formula & space group & case & theory & remark & result & experimental value \\
\hline
ferruccite (sodium tetrafluoroborate) & - & - & HSEsol & - & unit-cell parameter a 6.804 Å; b 6.135 Å; length of lattice vector c 6.797 Å & a = 6.842, b = 6.272, c = 6.795 Å (293 K, synchrotron powder XRD, on the paper's own axes) \\
cubic barium zirconate & Pm$\bar{3}$m & - & r²SCAN+rVV10 & - & rigidity modulus μ of the isotropic aggregate 103 GPa; polycrystalline Young's modulus E 256 GPa; isotropic Poisson ratio ν 0.245; elastic stiffness coefficient c$_{11}$ 330 GPa; elastic stiffness coefficient c$_{12}$ 86.5 GPa; elastic stiffness coefficient c$_{13}$ 86.5 GPa & shear modulus 103 GPa, Young's modulus 243 GPa, Poisson's ratio 0.31 \\
In1 K1 O6 Te2 & Pnma & - & SCAN & - & formation energy from the elements -1.5 eV/atom & - \\
body-centered orthorhombic beryllium hydride & - & - & SCAN & - & elastic stiffness coefficient c$_{33}$ 94.7 GPa; elastic stiffness coefficient c$_{44}$ 33.6 GPa; elastic stiffness coefficient c$_{66}$ 25.2 GPa & - \\
TaNi3 & P21/m & - & r²SCAN & - & Ni spin moment 0.00 μB & - \\
Bi4 Ce3 Pd3 & I$\bar{4}$3d & - & SCAN & - & Ce spin moment 0.00 μB & - \\
copper iron selenide & P$\bar{4}$2m & - & r²SCAN+D3 & D3 may have made this false; in its own antiferromagnetic order & total magnetic moment per atom 0.0 μ_B/atom & - \\
B2 Ce1 Co3 & P6/mmm & - & r²SCAN+rVV10 & - & Ce spin moment 0.52 μB; Co spin moment 0.71 μB & - \\
Cs2AgBiCl6 double perovskite & Fm-3m & - & r²SCAN+rVV10 & - & bulk modulus 32 GPa & - \\
PrRu4P12 & Im-3 & - & rev-vdW-DF2 & - & rigidity modulus μ of the isotropic aggregate 102 GPa; polycrystalline Young's modulus E 255 GPa; isotropic Poisson ratio ν 0.245; elastic stiffness coefficient c$_{11}$ 302 GPa; elastic stiffness coefficient c$_{12}$ 98.5 GPa; elastic stiffness coefficient c$_{13}$ 98.5 GPa & - \\
lanthanum copper oxytelluride & P4/nmm & - & B3LYP & - & calculated direct gap E$_{g}$^dir 2.84 eV & band gap 2.31 eV (P4/nmm, 298 K, bulk) \\
3R-zirconium dichloride & - & - & revPBE & it relaxed far from the starting structure & formation energy from the elements -1.6 eV/atom & ZrCl2 (phase not stated): formation enthalpy -502 kJ/mol, or -1.734 eV/atom (298.15 K) \\
B3 Cd4 Lu1 O10 & Cm & - & LDA & - & volume 11 Å³ per atom & volume 11.77 Å³/atom (293 K, diffraction) \\
tetragonal rutile tin dioxide & - & - & r²SCAN+D4 & the highest of several in any direction & LO(Γ) frequency 750 cm-1 & - \\
AlB2-type magnesium diboride & P6/mmm & - & LDA & - & elastic stiffness coefficient c$_{33}$ 279 GPa; elastic stiffness coefficient c$_{44}$ 79.0 GPa; elastic stiffness coefficient c$_{66}$ 193 GPa & - \\
full-Heusler Ni$_{2}$TiIn & - & - & HSE06+D3 & - & Ni spin moment 0.19 μB; Ti spin moment 0.23 μB & - \\
lanthanum phosphate & P2$_{1}$/c & - & PBE0 & - & elastic stiffness coefficient c$_{33}$ 170 GPa; elastic stiffness coefficient c$_{44}$ 47.2 GPa; elastic stiffness coefficient c$_{66}$ 47.5 GPa & - \\
haydeeite (Cu$_{3}$Mg(OH)$_{6}$Cl$_{2}$) & - & - & r²SCAN+U+rVV10 & - & longitudinal sound velocity 5.17 km s⁻¹; transverse sound velocity v$_{t}$ 2.95 km s⁻¹; Debye temperature T$_{D}$ 438 K & - \\
europium manganite & Pnma & - & AM05 & - & elastic stiffness coefficient c$_{33}$ 263 GPa; elastic stiffness coefficient c$_{44}$ 89.2 GPa; elastic stiffness coefficient c$_{66}$ 93.6 GPa & - \\
wurtz-stannite Li$_{2}$CdGeS$_{4}$ & - & - & revPBE+D3 & - & volume 20 Å³ per atom & volume 21.10 Å³/atom (296 K, diffraction) \\
Na6 O1 S8 Si3 & P2$_{1}$/c & with r2SCAN cell and atomic positions & an optimally tuned hybrid & - & calculated direct gap E$_{g}$^dir 6.12 eV & - \\
Cd6 Yb1 & I23 & - & r²SCAN+D3 & - & unit-cell parameter a 15.462 Å & a = 15.638 Å (diffraction) \\
NaB3O5 & P21/c & - & r²SCAN+rVV10 & - & volume 11 Å³ per atom & volume 11.12 Å³/atom (diffraction) \\
rock-salt cesium hydride & - & - & HSE06 & - & unit-cell parameter a 6.401 Å & a = 6.376 Å (rock salt, X-ray diffraction) \\
tiemannite (mercury selenide) & - & - & RPBE & - & bulk modulus 36 GPa & bulk modulus 51.6 GPa (zinc blende, high-pressure elastic constant measurement) \\
silicon tetraiodide & Pa$\bar{3}$ & - & rVV10 & - & volume 41 Å³ per atom & volume 42.98 Å³/atom (diffraction) \\
L12 CoPt$_{3}$ & - & - & HSEsol & - & bulk modulus 252 GPa & - \\
molybdenum pentafluoride & C2/m & - & PBE+D3 & D3 may have made this false & volume 15 Å³ per atom & volume 14.65 Å³/atom (diffraction) \\
Fe2P-type Pt$_{2}$Ge & - & - & PET-OMat (a learned potential that was trained on PBE), at its own relaxed structure and not DFT's & - & volume 16 Å³ per atom & - \\
Cs2 Hg1 Se2 & Pbam & - & r²SCAN-L & - & volume 42 Å³ per atom & volume 39.83 Å³/atom (100 K, diffraction) \\
CdCl2-type nickel iodide & - & - & revPBE+D3 & D3 may have made this false; in its own antiferromagnetic order & total magnetic moment per atom 0.0 μ_B/atom & - \\
CaNb2O6 & Pbcn & - & BEEF-vdW & - & formation energy from the elements -2.9 eV/atom & formation enthalpy -2664 kJ/mol (powder, 298.15 K) \\